Computed values

## trigonal CaAl2SiGeO8 [P3]
r2SCAN+D3(BJ)-ATM results
static permittivity: 7

## tetragonal Ti3Cu4 [I4/mmm], under biaxial strain of -1% in the (001) plane
PBEsol results
remark: without LO-TO splitting
top optical phonon: 325 cm⁻¹

## orthorhombic ordered Ga0.5Al0.5N [Pmn2_1]
r2SCAN results
theoretical band gap: 3.5 eV

## tetragonal CaYS2 [P4/mmm]
PBEsol results
volume: 21 Å³ per atom

## tetragonal MgCo2Al3 [P4/mmm], lattice fixed to that of MgRu2Al3
PBEsol results
density of states within about 0.2 eV of the Fermi level: 0.428 states/eV per atom
spin polarisation near the Fermi level: -0.92 %
largest spin moment on one atom: 0.659 μB
Drude plasma energy (mean over directions): 3.911 eV
Drude plasma energy (in the basal plane): 4.173 eV
Drude plasma energy (along c): 3.325 eV

## trigonal ReFeCo [P3m1]
HSE06 results
remark: doubtful
lowest optical phonon at the zone centre (negative if imaginary): -67.98 cm⁻¹

## monoclinic KMgCuSe2 [P2/c]
HSE06 results
theoretical band gap: 3.3 eV

## rhombohedral ordered Cd0.2Hg0.4Zn0.4Se [R3m]
PBEsol results
energy of formation: -0.4 eV per atom

## Ba2Mg3Ag [R-3m]
HSE06 results
density of states within about 0.2 eV of the Fermi level: 0.801 states/eV per atom

## orthorhombic BaCaPbBi [Pmmm]
PBEsol results
density of states within about 0.2 eV of the Fermi level: 0.507 states/eV per atom
mean Fermi velocity: 7.488 10⁵ m/s
shear modulus (Hill average): 17.98 GPa
Young's modulus (Hill average): 45.90 GPa
Poisson's ratio (Hill average): 0.277
longitudinal speed of sound in a polycrystal: 2.799 km/s

## orthorhombic CaMgAgAuCd [C222_1]
HSE06 results
volume: 23 Å³ per atom

## tetragonal ordered HfGeSe0.25S0.75 [I4mm]
r2SCAN results
density: 9.197 g/cm³
mean distance to the nearest neighbour: 2.672 Å
lattice constant a: 5.158 Å
lattice constant c: 16.01 Å
mean distance from Se to its 5 nearest neighbours: 2.747 Å
mean distance from S to its 5 nearest neighbours: 2.738 Å

## L21 FeCo2Ga
SOGGA results
volume: 11 Å³ per atom
measured: volume = 11.80 Å³/atom (diffraction)

## orthorhombic Hf2Nb2CN2 [Imm2]
PBEsol results
bulk modulus: 253 GPa

## orthorhombic Ga2BAs3 [Imm2], lattice fixed to that of Ga2BP3
HISS results
theoretical smallest direct gap: 1.846 eV

## tetragonal Sr3PtO4 [I4/mmm], lattice fixed to that of Ba3PtO4
PBEsol results
theoretical smallest direct gap: 2.004 eV

## Li2Sn2Se3 [C2/m]
TPSS results
energy of formation: -0.8 eV per atom

## Al6MoWCo4 [I4/mmm]
PET-OMat-S (machine-learned potential) results
energy of formation: -0.4 eV per atom

## 3R-molybdenum diselenide, uniaxial [11-20] strain of +1.5%, laterally clamped
HSE06+D3(BJ) results
theoretical band gap: 1.3 eV
measured: MoSe2 (3-layer polytype, R3m): optical gap = 1.51 eV (nanostructure, 2 layers, photoluminescence)

## hexagonal Ga2AlAs3 [P6_3mc]
AM05 results
theoretical band gap: 0.7 eV

## NiCu2Sn2 [P-6m2], +2.4% shear strain between [1-100] and [0001]
MACE-MPA-0 (machine-learned potential) results
remark: without LO-TO splitting
top optical phonon: 221 cm⁻¹

## InGaAl4N4P2 [Cm]
r2SCAN results
density: 3.938 g/cm³
mean distance to the nearest neighbour: 2.016 Å
lattice constant a: 18.09 Å
lattice constant b: 3.407 Å
lattice constant c: 5.939 Å
β of the conventional cell: 108.9 °

## orthorhombic Ag3PtCu2Al2 [Fmmm]
EAM (force field) results
remark: doubtful: it relaxed to a cell whose proportions differ from the given one's by over 8%
bulk modulus: 127 GPa

## gallium antimonide (GaSb), +0.75% shear, axes [110] and [001]
PBEsol results
energy relative to the unstrained cell: 0.184 meV/atom
shear stress: 0.277 GPa